First-principles data

crystal; symmetry; system; theory; remark; result; experiment
Si2GeSn; P3m1; -; LDA+SOC; -; volume 23.5 Å³/atom; -
SnAl2GeO6; R3; +2.4% biaxial strain in the (0001) plane; PBE+D3(BJ); doubtful: it includes the strain energy of another functional's geometry; energy difference ΔE with respect to the unstrained lattice -1.291 meV atom⁻¹; -
β-tungsten silicide; -; +2.4% biaxial strain in the (0001) plane, other dimensions held; HSEsol; -; calculated band gap 0.43 eV; WSi2 (hexagonal, P6222): band gap 0.4 eV (film, thermal gap from intrinsic region above 800 K, metastable phase, sheet resistivity vs temperature)
Hg5STe4; Cm; on the lattice of Cd5STe4; DFT-PBE; doubtful; density of states within about 0.2 eV of the Fermi energy 0.055 states/eV per atom; -
WSSe; P-3m1; -0.75% uniaxial strain along [11-20]; PBE+D3(BJ); -; calculated band gap 0.73 eV; WSSe (P3m1): optical gap 1.9 eV (film, 1 layer, 0 K, photoluminescence)
ditantalum pentoxide (Ta2O5); Pmmn; -; DFT-PBE; -; E_form -2.84 eV per atom; Ta2O5 (β): formation enthalpy -489 kcal/mol (powder, 298.15 K, combustion bomb calorimetry)
Hf2Rh; I4/mcm; -; revTPSS; -; density of states within about 0.2 eV of the Fermi energy 1.352 states/eV per atom; -
CePtIn; P-62m; +1% biaxial strain in the (0001) plane; DFT (LDA); -; "unit-cell edge length a 7.483 Å; length of lattice vector c 3.980 Å; crystallographic density Dx 11.62 g cm⁻³; mean NN distance 2.856 Å; min. Pt–1NN distance 2.745 Å; maximum distance from Pt to its first-shell neighbors 3.081 Å"; unstrained CePtIn (P-62m): a = 7.653, c = 4.068 Å
ScCl2; Fm-3m; -; PET-OMat-S (machine-learned potential); -; E_form -1.80 eV per atom; -
herzenbergite (stannous sulfide); -; +2.4% biaxial strain in the (100) plane; DFT (LDA); -; "energy difference ΔE with respect to the unstrained lattice 7.248 meV atom⁻¹; mean in-plane stress σ∥ (positive = tensile) 1.963 GPa"; -
Hf3CN2; P-3m1; +1.6% biaxial strain in the (0001) plane, other dimensions held; PET-MAD-S 1.6 (machine-learned potential); -; "energy difference ΔE with respect to the unstrained lattice 9.550 meV atom⁻¹; mean in-plane stress σ∥ (positive = tensile) 7.806 GPa"; -
rhombohedral potassium metaniobate; R3m; -; SevenNet-l3i5+D3(BJ) (machine-learned potential); -; volume 13.4 Å³/atom; KNbO3 (P4mm): volume 12.98 Å³/atom (diffraction)
titanium orthosilicate (TiSiO4); Cmmm; +0.5% biaxial strain in the (010) plane; AM05; -; calculated direct band gap 1.093 eV; -
SiGe3; P3m1; +2% biaxial strain in the (0001) plane; GFN1-xTB (tight binding); -; volume 24.4 Å³/atom; -
In2PAs; Pmn21; +0.5% uniaxial strain along [100]; RPBE; doubtful: so small a gap may close between the k-points; calculated band gap 0.04 eV; -
B6N5P; R3; -3.6% biaxial strain in the (0001) plane, other dimensions held; GW (G₀W₀@PBEsol); -; calculated band gap 4.33 eV; -
NiIn2TiO6; P-6m2; -; PET-OMat-S (machine-learned potential); without LO-TO splitting; highest Γ-point phonon frequency 708 1/cm; -
Ru3Sb; Pm-3m; -; DFT-PBEsol; -; volume 14.9 Å³/atom; -
HgGaTe2; P-6m2; -; PET-OMat-S (machine-learned potential); doubtful: it includes the strain energy of another functional's geometry; E_form -0.10 eV per atom; -
BeSiCO; Pmm2; -; PBE+D3; doubtful: it includes the strain energy of another functional's geometry; energy relative to the ordered I212121 structure 7.038 meV atom⁻¹; -
GaTe; -; sheet, +6% uniaxial strain in its plane, at right angles to a shortest lattice vector, other dimensions held; PW91; -; CBM depth below vacuum 4.35 eV; -
Ge2Sc2Te5; P-3m1; -; rev-vdW-DF2; -; "unit-cell edge length a 4.170 Å; length of lattice vector c 17.05 Å; crystallographic density Dx 5.646 g cm⁻³; mean NN distance 2.917 Å"; -
MgGa2N2F2; F-43m; -; DFT-r2SCAN; doubtful; direction-averaged hole mass mh (harmonic mean) 0.674 m0; -
NbCoTe2; -; 2D sheet; DFT-PBEsol; without LO-TO splitting; highest Γ-point phonon frequency 305 1/cm; -